## ordered TiGa0.25Al0.75 in Cmmm, orthorhombic
DFT-r2SCAN results
volume: 16 A^3/atom

## GaAlNP in R3m, rhombohedral, at 10 GPa
r²SCAN+D4 results
volume: 14 A^3/atom

## Pt
DFT-PBE results
volume: 16 A^3/atom
observed: volume = 15.08 Å³/atom (diffraction)

## tin telluride (SnTe) in R-3m, rhombohedral
DFT (LDA) results
volume: 31 A^3/atom
observed: SnTe (Fm-3m): volume = 31.11 Å³/atom (diffraction)

## silver copper chloride (AgCuCl2) in P4/mmm, tetragonal
DFT-PBE results
volume: 20 A^3/atom

## rhombohedral Sb2Se3
PBE+D3(BJ) results
volume: 26 A^3/atom
observed: Sb2Se3 (Pnma): volume = 27.09 Å³/atom (diffraction)

## intermetallic VRe4 in Fmmm, orthorhombic
PET-OMAD-S (machine-learned potential) results
volume: 14 A^3/atom

## ordered Ta0.25Nb0.75O2 in Cmmm, orthorhombic
PET-OMat-S (machine-learned potential) results
volume: 12 A^3/atom

## yttrium aluminum silicide (YAl2Si2) in P-3m1, trigonal, at 4 GPa
SevenNet-0 (machine-learned potential) results
volume: 19 A^3/atom
observed: YAl2Si2 (P-3m1) at ambient pressure: volume = 20.06 Å³/atom (diffraction)

## tantalum vanadium nitride (TaV6N7) in R-3, rhombohedral
MACE-MPA-0 (machine-learned potential) results
volume: 9 A^3/atom

## Zn2PCl in P3m1, trigonal
PBEsol+D3(BJ) results
volume: 21 A^3/atom

## SnSSe in Cm, -0.8% biaxial strain in the (001) plane
PBE+D3(BJ) results
volume: 24 A^3/atom

## TiTa3NbC5 in Imm2, +0.75% uniaxial strain along [001]
PET-OMAD-S (machine-learned potential) results
volume: 11 A^3/atom

## Cd3Zn3TeS2Se3 in P31m, trigonal
PET-OMat-S (machine-learned potential) results
volume: 26 A^3/atom

## intermetallic Rh3Co2Al5 in C2/m, monoclinic
PET-OMat-S (machine-learned potential) results
volume: 13 A^3/atom

## MnFeCo in I4mm
MEAM (force field) results
volume: 12 A^3/atom

## Co2CCl2 in P-3m1
DFT (LDA) results
volume: 13 A^3/atom

## scandium gallium aluminum oxide (Sc2GaAlO6) in R3, rhombohedral, +1.5% biaxial strain in the (0001) plane
DFT-PBEsol results
volume: 11 A^3/atom

## zirconium molybdenum sulfide (ZrMoS4) in P-6m2, hexagonal
PBE+D3(BJ) results
volume: 19 A^3/atom

## GeGa2Te4 in I-4m2, tetragonal
DFT-PBE results
volume: 28 A^3/atom

## IrO2 in Pa-3, +1% biaxial strain in the (111) plane
DFT-PBEsol results
volume: 10 A^3/atom
observed: unstrained IrO2 (P42/mnm): volume = 10.68 Å³/atom (diffraction)

## LiMnPO4 in I-4, tetragonal
DFT-PBEsol results
volume: 12 A^3/atom
observed: LiMnPO4 (Pnma): volume = 10.81 Å³/atom (diffraction)

## rhombohedral BaTiO3, +1.5% uniaxial strain along [0001]
DFT-PBEsol results
volume: 13 A^3/atom
observed: unstrained BaTiO3 (R3m): volume = 12.84 Å³/atom (diffraction)

## wurtzite GaAs in P63mc, hexagonal, +1.5% biaxial strain in the (0001) plane
DFT-PBEsol results
volume: 24 A^3/atom
observed: unstrained GaAs (F-43m): volume = 22.59 Å³/atom (diffraction)